Simulation summary

C10H8N2S2 (space group #14), under 1 GPa pressure by HSE06+D3 -> computed band gap Eg 3.6 eV
Mn2CuAl5 (space group #38) by GGA-PBEsol -> computed band gap Eg 0.0 eV
hemusite (Cu6SnMoS8), applied [110]–[001] shear of +1.8% by r²SCAN -> computed band gap Eg 0.8 eV
Ti2Cu3 (space group #129), applied [100]–[001] shear of +3.38% by LDA -> computed band gap Eg 0.0 eV
LiZn2GaS4 (space group #121), -2.4% (100) biaxial strain, out-of-plane dimension fixed by HSE06 -> computed band gap Eg 3.9 eV
NbSTe (space group #74) by HSE06 -> computed band gap Eg 0.0 eV
Pb2SnSiSb4 (space group #82), under 1.5 GPa pressure by HSE12 -> computed band gap Eg 0.0 eV
TaW4S9Te (space group #160) by r2SCAN+D3(BJ) -> computed band gap Eg 0.0 eV
Ga2SiGeO6 (space group #157), under 12 GPa pressure by LDA -> computed band gap Eg 3.7 eV
Nb6W5Ni (space group #71) by HSE06 -> computed band gap Eg 0.0 eV
Ba2GeO4 (space group #139) by GGA-PBEsol -> computed band gap Eg 2.4 eV
thortveitite (Sc2Si2O7) (space group C2/m) by DD-r2SCANH -> computed band gap Eg 8.0 eV
AlGaS2Te (space group #78) by SCAN -> computed band gap Eg 2.7 eV
orthorhombic BaSi2, under 2 GPa pressure by r²SCAN -> computed band gap Eg 0.9 eV [measured: BaSi2 (Pnma) at ambient pressure: band gap 1.24 eV (diffuse reflectance)]
Ag2FeCuBi2O8 (space group #81) by r²SCAN -> computed band gap Eg 0.0 eV
Ca2Ag2ZrSe4S (space group #8), cell parameters taken from Sr2Ag2ZrSe4S by HSE06 -> computed band gap Eg 1.4 eV
Ta2NbW5 (space group #69) by HSE12s+SOC -> computed band gap Eg 0.0 eV
CaMg2S3 (space group #12) by HSE06 -> computed band gap Eg 4.2 eV
stannite Cu2ZnSiS4 (space group I-42m), -1.6% biaxial strain in the (110) plane by HSE06 -> computed band gap Eg 2.5 eV [measured: unstrained Cu2ZnSiS4 (wurtz-stannite, Pmn21): band gap 3.1 eV (indirect, E parallel to c, extrapolated to 0 K)]
Mg2Zn5STe6 (space group #8), cell parameters taken from Mg2Cd5STe6 by PBE0-1/3 -> computed band gap Eg 2.8 eV
NaYSSe (space group #160), applied [0001]–[1-100] shear of +1.5% by HSE06 -> computed band gap Eg 2.9 eV
Sn2H6Cl5SeTa (space group #36) by vdW-DF-cx -> computed band gap Eg 2.4 eV
Ni7Ge2Si2 (space group #156), under 3 GPa pressure by GGA-PBEsol -> computed band gap Eg 0.0 eV
SrB2S4 (space group #148), +2% (0001) biaxial strain by HSE06 -> computed band gap Eg 4.0 eV